Calculated properties

At the PBEsol level, a neutral tellurium vacancy defect in MgTl2SiTe4 in I-42m (32 atoms per supercell) shows a calculated largest energy gap near the Fermi level of 0.417 eV and a calculated HOMO-LUMO energy gap ΔEHL of 0.417 eV. According to TASK, Mg3Al2Se6 in R3 has a calculated largest energy gap near the Fermi level of 4.094 eV and a calculated HOMO-LUMO energy gap ΔEHL of 4.094 eV. According to SOGGA, Si substituting for Ge (6-fold site) in Al6Ge5 in R-3c (1 in 30) has a calculated largest energy gap near the Fermi level of 0.324 eV and a calculated HOMO-LUMO energy gap ΔEHL of 0.324 eV. According to PBEsol+SOC, wurtzite-derived Mg2PN3 has a calculated largest energy gap near the Fermi level of 3.688 eV and a calculated HOMO-LUMO energy gap ΔEHL of 3.688 eV. In the lab, it shows a band gap of 5.0 eV (powder, diffuse reflectance).